First-principles data

Experiment gives Bi2CuO4 (P4/ncc) a work function of 5.79 eV (film, UPS secondary-electron cutoff). With HSE06 hybrid DFT, we obtain for the (100) surface of Bi2CuO4 (space group I4/mmm) (3.9 Å film) an electron work function of 4.72 eV. Calculations on MgNi2In4 (10-11) (space group R-3m) (3.7 Å thick layer) with r2SCAN meta-GGA yield an electron work function of 4.09 eV. With DFT (PBEsol), we obtain for NiCuSb2 (10-10) (space group P-3m1) (10.5 Å thick layer) an electron work function of 4.50 eV. With HSE06 hybrid DFT, we obtain for a thin (110)-oriented layer of MnFe2Ge (around 8 Å in thickness) (remark: doubtful) an electron work function of 4.57 eV. With r2SCAN meta-GGA, we obtain for V2FeGa (110) (space group Ama2) (3.7 Å thick layer) an electron work function of 4.35 eV. Calculations on the (11-20) surface of Mn2Fe2Co (space group R3m) (3.6 Å film) with DFT (PBEsol) (remark: doubtful) yield an electron work function of 4.28 eV. With mBEEF, we obtain for NbCu2 (11-20) (space group P6/mmm) (4.2 Å thick layer) an electron work function of 4.58 eV. With r2SCAN meta-GGA, we obtain for the (110) surface of SrAg3Ga2 (space group C2/m) (4.1 Å film) an electron work function of 3.63 eV. Measurements on TaSe2 (P63/mmc) find a work function of 5.5 eV (film, 4 layers, in-situ ultraviolet photoemission). With optB88-vdW, we obtain for a sheet of TaSe2 (space group R-3m) (4 layers) an electron work function of 4.98 eV. With HISS, we obtain for the (11-20) surface of Sc4Pt2CuZn (space group R-3m) (9.2 Å film) an electron work function of 3.75 eV. Calculations on Hf4CN (110) (space group I41md) (5.3 Å thick layer) with HSE06 hybrid DFT yield an electron work function of 3.47 eV. With PBEsol+D3(BJ), we obtain for the (100) surface of NpAsS (space group P4/nmm) (3.8 Å film) an electron work function of 4.39 eV. With r2SCAN+rVV10, we obtain for MnAl3 (100) (space group P42/mnm) (6.2 Å thick layer) an electron work function of 4.09 eV. With r2SCAN meta-GGA, we obtain for Ta2WO6 (001) (space group P42/mnm) (4.2 Å thick layer) an electron work function of 2.97 eV. With DFT (PBEsol), we obtain for CsCl-type ScZn (110) (9.3 Å thick layer) an electron work function of 3.86 eV. With DFT-LDA, we obtain for a nanosheet of IrSnSe4 (space group C2/m) (1-layer-thick film) an electron work function of 5.89 eV.